SnCd₃Sc₂O₈ (#8) | SevenNet-0+D3(BJ) (machine-learned potential) | bulk elastic modulus 98 GPa
WTaO₄ (#119) | r2SCAN | atomic volume 11.2 Å³/atom
NbSnS3Se (P3m1) | rSCAN | calculated bandgap energy 0.00 eV
chalcopyrite silver aluminum telluride | PBEsol | atomic volume 29.8 Å³/atom; vs measured: volume 29.31 Å³/atom (diffraction)
V6AlSiC4 (P-6m2) | PET-OMat-S (machine-learned potential) (remark: without LO-TO splitting) | highest-frequency Γ mode without LO–TO splitting 700 cm-1
hcp magnesium, under biaxial strain of -1.6% in the (112̄0) plane | PBEsol (remark: without LO-TO splitting) | highest-frequency Γ mode without LO–TO splitting 269 cm-1; vs measured: unstrained Mg (hcp, P63/mmc): highest zone-centre phonon 7.23 THz (290 K, Γ3+ mode, from force-constant fit to measured phonon data)
hcp Pd (P63/mmc) | PBE | density of states N(E) averaged over approximately EF ± 0.2 eV 2.287 states/eV per atom
Hf₂S₃Se (#156) | PBE+D3(BJ) | formation energy from the elements -1.60 eV atom⁻¹
Al₅Mg₂ (#139), +2.4% [110] uniaxial strain | PBEsol | atomic volume 17.9 Å³/atom
PdSe (P42/m), +3% biaxial strain in the (001) plane, other dimensions held | PBE | mean nearest-neighbor separation 2.507 Å | minimum distance from Pd to its nearest neighbors 2.487 Å | largest Pd–ligand distance in the first coordination shell 2.553 Å
β′-molybdenum trioxide | r2SCAN | atomic volume 13.4 Å³/atom; vs measured: volume 13.34 Å³/atom (diffraction)
HfSrSb₂Se₂ (#99) | HSEsol | calculated bandgap energy 0.00 eV
VNbP₂ (#44), under biaxial strain of -1.5% in the (001) plane | PBEsol | Fermi velocity averaged over the Fermi surface 2.630 10⁵ m/s
Al₃Ga₂Sc₂N₇ (#8), under biaxial strain of -2.4% in the (001) plane | PBEsol | largest Sc–ligand distance in the first coordination shell 2.219 Å | strain along the (001) plane normal 1.615 %
titanium dioxide (#62) | PBE | D_calc 2.594 g/cm³ | mean nearest-neighbor separation 1.843 Å | lattice parameter a 5.984 Å | lattice parameter b 3.772 Å | lattice parameter c 9.061 Å | d_min(Ti–any atom) 1.787 Å; vs measured: TiO2 (rutile, P42/mnm): density 4260 kg/m³ (298 K)
phenacite-type germanium nitride, initial structure: P63/m | MACE-MPA-0 (machine-learned potential) | formation energy from the elements -0.11 eV atom⁻¹; vs measured: Ge3N4 (phase not stated): formation enthalpy -65.3 kJ/mol (298 K)
NbTaK₂O₆ (#123) | SevenNet-0 (machine-learned potential) | relative energy vs. the Amm2 polymorph 2.55 meV/atom
AlScN₂ (#166) | MACE-MPA-0 (machine-learned potential) | atomic volume 10.0 Å³/atom
CoTi₃Si₈ (#221) | PET-OMat-S (machine-learned potential) | atomic volume 16.4 Å³/atom
Cd₂SSe (#8), under biaxial strain of +1% in the (100) plane | MACE-MPA-0+D3(BJ) (machine-learned potential) | atomic volume 27.2 Å³/atom
Ti₂NbZrSi₄ (#25) | PBEsol | formation energy from the elements -0.56 eV atom⁻¹
Al₄Co₆NbTa (#25) | PET-OMat-S (machine-learned potential) | atomic volume 12.8 Å³/atom
Mg4CuO5 (I4/mmm), -2% biaxial strain in the (001) plane | PBEsol | lattice parameter a 2.913 Å | lattice parameter c 21.39 Å | D_calc 4.403 g/cm³ | mean nearest-neighbor separation 2.060 Å | minimum distance from O to its nearest neighbors 2.060 Å | largest O–ligand distance in the first coordination shell 2.161 Å
VTaS₅ (#107), pressure: 4 GPa | r2SCAN | atomic volume 29.2 Å³/atom